At the r2SCAN+U level, Th2Ti2O7 [Fd-3m] shows a bulk modulus K of 194 GPa.
According to r²SCAN, CsInSb3As [Pnma] has a bulk modulus K of 24 GPa.
At the r²SCAN level, hexagonal GaTi₃N₂ [P6₃/mmc] shows a bulk modulus K of 196 GPa.
At the r²SCAN level, orthorhombic LiGeB₆ [Cmce] shows a bulk modulus K of 161 GPa.
At the r²SCAN level, rhombohedral AgScGeSe₃ [R3m] shows a bulk modulus K of 51 GPa.
According to r2SCAN+rVV10, CsGaS₂-mC16 has a bulk modulus K of 19 GPa.
According to GGA-PBEsol, MgZr3N4 [P63/mmc] has a bulk modulus K of 222 GPa.
According to r²SCAN, tetragonal Be₂SiO₄ [I-42d] has a bulk modulus K of 205 GPa. When Be2SiO4 (R-3) is measured, the bulk modulus is 212.8 GPa (isotropic average of measured elastic constants).